When orthorhombic Ir$_{3}$Pt (Cmmm) (uniaxial strain ∥ [100]: +1.6%) is calculated with PBE, the density of states within about 0.2 eV of the Fermi level is 1.308 states/eV per atom, the energy relative to the unstrained cell is 5.069 meV/atom and the uniaxial stress, positive in tension is 6.502 GPa.
We ran PET-OMat-S+D3(BJ) (machine-learned potential) on orthorhombic Sc$_{2}$AlInN$_{4}$ (Pmm2) and found that its lowest optical phonon at the zone centre (negative if imaginary) is -113.9 cm⁻¹.
We ran PBEsol on orthorhombic Hf$_{2}$ZrAl (Pmm2) and found that its longest distance from Zr to its first shell of neighbours is 3.156 Å.
We ran RPBE on rhombohedral Nb$_{7}$Pt$_{6}$ (R$\bar{3}$m) and found that its volume is 17.3 Å³ per atom.
We ran LDA+U on cubic perovskite RbMgF$_{3}$ (Pm$\bar{3}$m) and found that its volume is 12.6 Å³ per atom.
When an atomically thin sheet of MoReTe$_{4}$ is calculated with PBE, the work function is 4.41 eV.
When rhombohedral PbHgSe$_{2}$ (R$\bar{3}$m) is calculated with r2SCAN, the computed band gap is 0.00 eV.
We ran PBE on Mg2Mn6Pt4Si (Fd-3m) and found that its formation energy is -0.14 eV per atom.
When rhombohedral KNbO$_{3}$ (R3m) (ε$_{biax}$ = +1% in the (0001) plane) is calculated with LDA, the energy relative to the unstrained cell is 2.456 meV/atom and the mean in-plane stress, positive in tension is 3.116 GPa.
We ran PBE on PbTi2SiO6 (P4/mmm) (remark: doubtful: it includes the strain energy of another functional's geometry) and found that its formation energy is -2.11 eV per atom.
When monoclinic Ti$_{2}$IrCu (P2$_{1}$/m) is calculated with PET-OMat-S (machine-learned potential), the shear modulus (Hill average) is 56.66 GPa and the Young's modulus (Hill average) is 149.8 GPa.
We ran PBEsol on trigonal Al$_{3}$PAs$_{2}$ (P3m1) and found that its volume is 22.1 Å³ per atom.
When zinc-blende TaC is calculated with PBE, the volume is 14.1 Å³ per atom. When TaC (Fm-3m) is measured, the volume is 11.04 Å³/atom (diffraction).
When orthorhombic Ge$_{2}$Si (Imm2) (at a pressure of 2 GPa) is calculated with PET-MAD-S 1.6 (machine-learned potential) (remark: without LO-TO splitting), the highest zone-center phonon is 413 cm⁻¹.
We ran PET-OMAD-S (machine-learned potential) on Sn6SSe2Te3 (C2) (remark: without LO-TO splitting) and found that its highest zone-center phonon is 145 cm⁻¹.
When delta-WN (P-6m2) is calculated with LDA, the density of states within about 0.2 eV of the Fermi level is 0.488 states/eV per atom and the mean Fermi velocity is 7.346 10⁵ m/s.
When hexagonal MoSeTe (P$\bar{6}$m2) (ε$_{biax}$ = -1.2% in the (0001) plane) is calculated with PBEsol, the computed band gap is 0.52 eV.
We ran PBE+D3(BJ) on TiSnSe4 (P3m1) and found that its elastic constant C44 is 8.03 GPa and its Poisson's ratio (Hill average) is 0.270.
When hexagonal ordered MnSe$_{0.5}$Te$_{0.5}$ (P$\bar{6}$m2) is calculated with PET-OMat-S (machine-learned potential), the shear modulus (Hill average) is 20.93 GPa, the Young's modulus (Hill average) is 51.20 GPa, the elastic constant C11 is 58.04 GPa, the elastic constant C12 is 16.22 GPa, the elastic constant C13 is 17.42 GPa and the elastic constant C33 is 59.14 GPa.
When tetragonal Mn$_{3}$Fe$_{2}$Ni$_{5}$ (P4/mmm) (ε$_{biax}$ = +0.75% in the (001) plane) is calculated with PBE, the strain normal to the (001) plane is -0.829 %.
When trigonal ordered HgSe$_{0.5}$Te$_{0.5}$ (P3m1) is calculated with PBE, the volume is 33.9 Å³ per atom.
We ran PBEsol on CaPt (P213) and found that its lowest optical phonon at the zone centre (negative if imaginary) is -28.19 cm⁻¹.
We ran revTPSS on tetragonal K$_{2}$TaNbO$_{6}$ (P4mm) and found that its computed smallest direct gap is 2.459 eV.
We ran PBE on orthorhombic W$_{2}$CrO$_{9}$ (Cmmm) and found that its formation energy is -1.81 eV per atom.